DFT results

Co<sub>4</sub>NbTa (space group R-3m), +3% biaxial strain in the (0001) plane by MACE-MPA-0 (machine-learned potential) => atomic volume 13 Å3/atom
Sn<sub>2</sub>SSe (space group Pmn2<sub>1</sub>), at 1.5 GPa by PBE0@PBE => theoretical min. direct gap 1.710 eV
CLYC (YLiCs<sub>2</sub>Cl<sub>6</sub>), at 6 GPa by DFT (LDA) => atomic volume 23 Å3/atom [observed: YLiCs2Cl6 (Fm-3m) at ambient pressure: volume = 28.82 Å³/atom (diffraction)]
MoWSe<sub>4</sub>, 2D sheet, +3% biaxial strain in its plane by DFT (LDA) => electron affinity 4.3 eV